Computed values

HSE run on Mg₂Zr₂Ti [I4/mmm, No. 139], (110) surface, 6.4 Å film (remark: doubtful: it includes the strain energy of another functional's geometry) finished: surface energy = 1.47 J/m²
HSE run on LiZr₃ [I4/mmm, No. 139], Hf_Li, 1 in 8 finished: substitution energy = -0.92 eV
r2SCAN+D3(BJ) run on MgZn₂O₃ [P3̄m1, No. 164], (112̄0) surface, 4.5 Å film finished: surface energy = 2.37 J/m²
HISS run on SrIrNiSb₂ [P4/nmm, No. 129], (100) surface, 11.4 Å film finished: density of states within about 0.2 eV of the Fermi level = 0.480 states/eV per atom
HSE run on scandium sesquiselenide (Sc₂Se₃) [R3̄c, No. 167] finished: density = 4.473 g/cm³, mean distance to the nearest neighbour = 2.683 Å, lattice constant a = 6.752 Å, lattice constant c = 18.44 Å, mean distance from Se to its 4 nearest neighbours = 2.706 Å [experiment: Sc2Se3 (Sc2S3 type, orthorhombic, Fddd): density = 4.55 g/cm³ (298 K)]
DFT-LDA run on Ta₂WC₃ [I4/mmm, No. 139], (001) surface, 6.6 Å film finished: density of states within about 0.2 eV of the Fermi level = 0.460 states/eV per atom
PET-OMat-S (machine-learned potential) run on ordered Cd₀.₆Hg₀.₄S₀.₄Te₀.₆ [R3m, No. 160] finished: shear modulus (Hill average) = 13.92 GPa, Young's modulus (Hill average) = 37.18 GPa, elastic constant C11 = 59.53 GPa, elastic constant C12 = 26.75 GPa, elastic constant C13 = 24.89 GPa, elastic constant C33 = 66.95 GPa
GGA-PBEsol run on Ca₂AgIn₈ [P4/mmm, No. 123], V_In[0] (site 1 of 3), 33-atom cell, from the pure elements finished: formation energy = 0.76 eV
HSE run on PbSbO₂I [Cmcm, No. 63], (100) surface, 8.6 Å film finished: calculated smallest direct gap = 2.212 eV [experiment: bulk PbSbO2I (alloy, I4/mmm): band gap = 2.48 eV (UV/Vis diffuse reflectance)]
r²SCAN run on Pt₂AgSe₄ [I4₁/amd, No. 141], Ir_Pt, 1 in 8 finished: substitution energy = -0.42 eV
r²SCAN run on Ti5TaCo6 [Cmmm], (010) surface, 6.3 Å film (remark: doubtful) finished: net magnetic moment = 0.13 μB per atom
r2SCAN+D3(BJ) run on ordered WSe₁.₂₅Te₀.₇₅ [Cm, No. 8] finished: lattice constant a = 27.77 Å, lattice constant b = 3.385 Å, lattice constant c = 5.845 Å, β of the conventional cell = 101.0 °